MS2 gives rhombohedral ordered Ga₀.₅In₀.₅N (R3m, no. 160) a calculated electronic band gap of 0.19 eV. As measured, Ga0.5In0.5N (alloy, wurtzite, P63mc) has a band gap of 1.75 eV (film, 295 K, optical absorption).

DFT (PBEsol) predicts that tetragonal GaPO₄ (I4̄, no. 82) (+3.6% uniaxial strain parallel to [110]) has an energy relative to the unstrained structure of 1.590 meV/atom and a uniaxial normal stress (compression negative) of 1.236 GPa.

PBE+rVV10L predicts that hexagonal molybdenum nitride MoN (P6₃/mmc, no. 194) ((0001) in-plane biaxial strain of +1%) has a N(EF) of 0.391 states/eV per atom, an energy relative to the unstrained structure of 4.370 meV/atom and an avg. in-plane stress (+ = tension) of 6.958 GPa.

RPBE predicts that IrRh3 (P-6m2) has a N(EF) of 1.295 states/eV per atom.

DFT (PBEsol) predicts that rhombohedral lithium gallium telluride LiGaTe₂ (R3m, no. 160) has a calculated electronic band gap of 0.00 eV. As measured, LiGaTe2 (chalcopyrite, I-42d) has a band gap of 2.31 eV.

DFT (PBEsol) gives trigonal ordered CuIn₀.₅Al₀.₅O₂ (P3̄m1, no. 164) ((101̄0) in-plane biaxial strain of -2%) a lowest zone-centre optic mode frequency (negative when imaginary) of 39.14 cm^-1.

DFT (PBE) gives monoclinic magnesium tin zinc oxide MgSnZn₂O₄ (C2/m, no. 12) a calculated electronic band gap of 1.13 eV.

DFT (PBE) predicts that tetragonal lithium vanadium oxide LiVO₂ (I4₁/amd, no. 141) (-2.4% uniaxial strain parallel to [110]) has an average transverse strain of 0.758 %.

DFT (PBE) gives Ruddlesden-Popper Zr₂Ba₃S₇ (I4/mmm, no. 139) a harmonic average of the effective mass of holes over crystal directions of 0.772 m_0.

DFT (PBEsol) gives tetragonal cesium gallium fluoride CsGaF₄ (I4̄m2, no. 119) a modulus of rigidity (Hill average) of 6.15 GPa, a Hill-averaged Young's modulus of 16.39 GPa, a single-crystal elastic constant C11 of 31.25 GPa, a single-crystal elastic constant C12 of 8.39 GPa and a single-crystal elastic constant C13 of 11.65 GPa.

r2SCAN meta-GGA predicts that La2FeAlO6 (Fm-3m) (at 5 GPa) has a magnetization M of 0.50 μB/atom.

DFT (PBEsol) gives SiGe (Cm) a cell volume per atom of 21.3 Å³ per atom.

GFN1-xTB (tight binding) gives orthorhombic cobalt nickel silicide Co₃NiSi₈ (Pmmm, no. 47) ((001) in-plane biaxial strain of +1%) a cell volume per atom of 14.0 Å³ per atom.

DFT-LDA gives tetragonal ordered Hf₀.₂₅Ti₀.₂₅Zr₀.₅O₂ (P4̄2m, no. 111) (-2% uniaxial strain parallel to [001]) a cell volume per atom of 10.4 Å³ per atom.

r2SCAN meta-GGA gives V3GeN (Cmcm) (at 2.5 GPa) a cell volume per atom of 11.6 Å³ per atom.

DFT (PBE) predicts that B27 TiSi has a near-Fermi-level density of states (DOS, window half-width ≈ 0.4 eV) of 0.399 states/eV per atom.

PW91 gives monoclinic Fe₂BiSbO₆ (Cm, no. 8) (biaxially strained by +2% in the (100) plane, cell otherwise fixed) a maximum local spin moment of 3.857 Bohr magnetons.

PW91 predicts that cubic intermetallic VAg₃ (Pm3̄m, no. 221) (ε = +1% along [111], all other strain components zero) has a calculated electronic band gap of 0.00 eV.

PBE0@PBE predicts that tetragonal ordered Hf₀.₅Zr₀.₅O₂ (P4̄m2, no. 115) ((001) in-plane biaxial strain of +0.5%) has a calculated electronic band gap of 6.94 eV.

DFT (PBE) gives an ultrathin sheet of VMn₂SbTe₅ (+2% equibiaxial in-plane strain) a magnetization M of 1.31 μB/atom.

PET-MAD-S 1.6 (machine-learned potential) gives hexagonal tin antimonide Sn₃Sb₄ (P6₃/m, no. 176) a ΔEf of 0.23 eV atom⁻¹.

DFT (PBEsol) predicts that rhombohedral Tl₃SbS₃ (R3m, no. 160) (+2.25% shear, axes [0001] and [11̄00]) has an average nearest-neighbour interatomic distance of 2.681 Å, a shortest bond length from S to its first coordination sphere of 2.455 Å and a first-shell S bond distance (max.) of 2.456 Å.

optB88-vdW gives orthorhombic ordered TiSi₀.₅Ge₀.₅ (Pmmm, no. 47) (at 5 GPa) a cell volume per atom of 15.0 Å³ per atom.

DFT (PBEsol) gives an ultrathin sheet of WSeTe (in-plane uniaxial ε = +2%, ⊥ shortest lattice translation, other dimensions kept constant) an ionization energy of 4.90 eV.

HSE06@PBE gives rhombohedral ordered Zn₀.₅Cd₀.₅SnO₃ (R3, no. 146) (+2.4% uniaxial strain parallel to [0001]) a calculated electronic band gap of 2.65 eV.

r2SCAN meta-GGA predicts that hexagonal ordered Ge₀.₅Si₀.₅O₂ (P6₃mc, no. 186) has a ΔEf of -2.34 eV atom⁻¹.

DFT (PBEsol) gives monoclinic ordered AlSb₀.₂₅P₀.₂₅As₀.₅ (Pm, no. 6) (-0.75% uniaxial strain parallel to [001]) a cell volume per atom of 23.7 Å³ per atom.

DFT (PBEsol) gives trigonal indium gallium aluminum nitride InGaAlN₃ (P3m1, no. 156) a bulk modulus B of 168 GPa.

PBEsol+D3(BJ) gives Sb4Se2STe3 (Cm) (+1.5% biaxial strain in the (010) plane) a calculated electronic band gap of 0.00 eV.

DFT (PBEsol) gives monoclinic SiC (Cc, no. 9) a near-Fermi-level density of states (DOS, window half-width ≈ 0.4 eV) of 0.041 states/eV per atom.

DFT (PBE) gives rhombohedral YCs₃I₃Br₃ (R3m, no. 160) (at 1 GPa) a cell volume per atom of 49.5 Å³ per atom.

revPBE+D3 gives Bi2Sb2S3Se3 (R3m) (+0.5% uniaxial strain along [1-100]) a calculated smallest valence-to-conduction band gap at the same k-point of 0.299 eV.